Simulation summary

Calculations on U3Cu3Sb4 (I-43d) with r2SCAN meta-GGA yield an enthalpy of formation of -0.49 eV per atom.
With r2SCAN+rVV10, we obtain for AlSiAsSe (No. 156) an Al 3p orbital occupancy per atom of 1.7, a Si 3p orbital occupancy per atom of 2.6, an As 4s orbital occupancy per atom of 1.6, a normalized first moment of the occupied As 4s projected density of states about the VBM of -10.65 eV, an As 4p orbital occupancy per atom of 3.5 and a normalized first moment of the occupied As 4p projected density of states about the VBM of -3.14 eV.
Calculations on the 99Ru Mössbauer parameters of LaRuSb2 (No. 129) with r2SCAN+rVV10 yield a Ru Mössbauer isomer shift with respect to ruthenium metal of -0.57 mm/s, a ruthenium nuclear quadrupole coupling e²Qq of 0.00 mm/s, a principal EFG component V_zz at the Ru site of 0.053 ×10²¹ V/m² and an EFG asymmetry parameter η at the Ru site of 0.00.
Calculations on CsBeCl3 (C2/m) with r2SCAN+rVV10 yield a 44 component of the elastic stiffness tensor in Voigt notation of 7.2 GPa, a 55 component of the elastic stiffness tensor in Voigt notation of 7.2 GPa, a 66 component of the elastic stiffness tensor in Voigt notation of 11.9 GPa, a 15 component of the elastic stiffness tensor in Voigt notation of 1.8 GPa, a 25 component of the elastic stiffness tensor in Voigt notation of 1.1 GPa and a 35 component of the elastic stiffness tensor in Voigt notation of -0.1 GPa.
Calculations on V2Ir5Pt (No. 38) with r2SCAN meta-GGA yield a DOS(E_F) of 0.51 per eV per atom.
With r2SCAN meta-GGA, we obtain for BaLaZn2Ge2 (No. 164) a principal EFG component V_zz at the Ba site of -6.36 ×10²¹ V/m², an EFG asymmetry parameter η at the Ba site of 0.00, a Ba quadrupolar coupling constant C_Q (absolute value) of 36.3 MHz, a max. NQR freq. (Ba) of 18.2 MHz, a principal EFG component V_zz at the La site of 2.59 ×10²¹ V/m² and an EFG asymmetry parameter η at the La site of 0.00.
With r2SCAN+rVV10, we obtain for C10H15CuN3O4 (P-1) a net spin moment of 0.00 μB per atom.
With r2SCAN meta-GGA, we obtain for YZrGe4 (No. 38) a principal EFG component V_zz at the Y site of -1.78 ×10²¹ V/m², an EFG asymmetry parameter η at the Y site of 0.81, a principal EFG component V_zz at the Zr site of 1.78 ×10²¹ V/m², an EFG asymmetry parameter η at the Zr site of 0.51, a Zr quadrupolar coupling constant C_Q (absolute value) of 7.56 MHz and a max. NQR freq. (Zr) of 2.17 MHz.
With r2SCAN+rVV10, we obtain for MgH10As4O16 (P-1) an electron effective mass along an axis tilted 26 degrees from [111] of 0.48 m_0, an electron effective mass along an axis tilted 23 degrees from [1−11] of 0.52 m_0 and an electron effective mass along an axis tilted 11 degrees from [10−1] of 0.54 m_0.
With r2SCAN meta-GGA, we obtain for Zr4CoCuAs2 (No. 6) an As 4s orbital occupancy per atom of 1.5, a normalized first moment of the occupied As 4s projected density of states about E_F of -12.06 eV, an As 4p orbital occupancy per atom of 3.8 and a normalized first moment of the occupied As 4p projected density of states about E_F of -4.15 eV.
With r2SCAN meta-GGA, we obtain for WPt12Sn3 (P4/mmm) an average QTAIM atomic volume of W of 12.7 Å^3, an average QTAIM atomic volume of Pt of 17.0 Å^3 and an average QTAIM atomic volume of Sn of 13.8 Å^3.
Calculations on ZrMn3 (R-3m) with r2SCAN meta-GGA yield a 11 component of the elastic stiffness tensor in Voigt notation of 176 GPa, a 12 component of the elastic stiffness tensor in Voigt notation of 24.9 GPa, a 13 component of the elastic stiffness tensor in Voigt notation of 34.5 GPa, a 33 component of the elastic stiffness tensor in Voigt notation of 181 GPa, a 44 component of the elastic stiffness tensor in Voigt notation of 63.2 GPa and a 14 component of the elastic stiffness tensor in Voigt notation of 2.7 GPa.
Calculations on Pd8Pt2Te (No. 12) with r2SCAN meta-GGA yield a Pd 4d orbital occupancy per atom of 9.3, a normalized first moment of the occupied Pd 4d projected density of states about E_F of -2.61 eV, a Pt 5d orbital occupancy per atom of 9.0, a normalized first moment of the occupied Pt 5d projected density of states about E_F of -2.85 eV, a Te 5s orbital occupancy per atom of 1.7 and a normalized first moment of the occupied Te 5s projected density of states about E_F of -12.65 eV.
Calculations on the 119Sn Mössbauer parameters of Y2Pt4ZnSn3 (No. 115) with r2SCAN meta-GGA yield an average isomer shift relative to CaSnO3 or SnO2 of 1.46 mm/s.
Calculations on C12H18Br2N2O2 (P-1) with r2SCAN+rVV10 shifted to the HSE06 gap yield a refractive index at 589 nm for light polarized at 26° to a of 1.63, a RI at 589 nm (vibration direction 41° from b) of 1.89 and a RI at 589 nm (vibration direction 51° from b) of 2.07.
With HSE06 hybrid DFT, we obtain for Cs2TlPdF6 (No. 225) a theoretical band gap of 0.72 eV.
Calculations on CeAgH2Br8 (P-1) with r2SCAN+rVV10 shifted to the HSE06 gap yield a theoretical onset–gap separation (E_onset − E_gap) of 0.02 eV, an absorption threshold for vertical transitions at α = 10 μm⁻¹ of 1.16 eV, a direct optical absorption coefficient α at λ = 589 nm of 8.2 per μm and an ideal solar cell efficiency η (thickness L = 0.5 μm, direct absorption) of 32.3 %.
Calculations on Na7H5O (Cmcm) with r2SCAN meta-GGA yield a V/N of 14.0 Å³ per atom.
Calculations on Ba3Ta2MoO9 (No. 164) with r2SCAN+U yield a V/N of 13.9 Å³ per atom.
With r2SCAN+rVV10, we obtain for CsCu2Cl3 (No. 63) a theoretical band gap of 2.27 eV. Experiment gives CsCu2Cl3 (Cmcm) an optical gap of 4.33 eV (film, 90 K, optical absorption).
Calculations on CaYCu2Ga4 (No. 38) with r2SCAN meta-GGA yield an average net Bader charge per Ca atom of 1.33 e, an average net Bader charge per Y atom of 1.62 e, an average net Bader charge per Cu atom of -0.62 e and an average net Bader charge per Ga atom of -0.43 e.
Calculations on tetradymite-type Hf2PTe2 with r2SCAN+rVV10 yield a ratio of absorption cross-section to particle volume for a small sphere suspended in water at wavelengths of 400 to 700 nm of 9.5 μm²/μm³ and a ratio of absorption cross-section to particle volume for a small sphere suspended in water at wavelengths of 700 to 1350 nm of 10 μm²/μm³.
With r2SCAN meta-GGA, we obtain for HfTiMoPt (F-43m) a CIELAB lightness L* of 79, an a* (CIELAB colour) of 5, a b* coordinate in CIELAB colour space of -7 and a chroma (C*_ab) of 9.
With r2SCAN+U, we obtain for Cu2AsO4 (No. 141) a Cu 3d orbital occupancy per atom of 9.5, a normalized first moment of the occupied Cu 3d projected density of states about E_F of -3.41 eV, an As 4s orbital occupancy per atom of 0.6, a normalized first moment of the occupied As 4s projected density of states about E_F of -11.26 eV, an As 4p orbital occupancy per atom of 1.2 and a normalized first moment of the occupied As 4p projected density of states about E_F of -7.36 eV.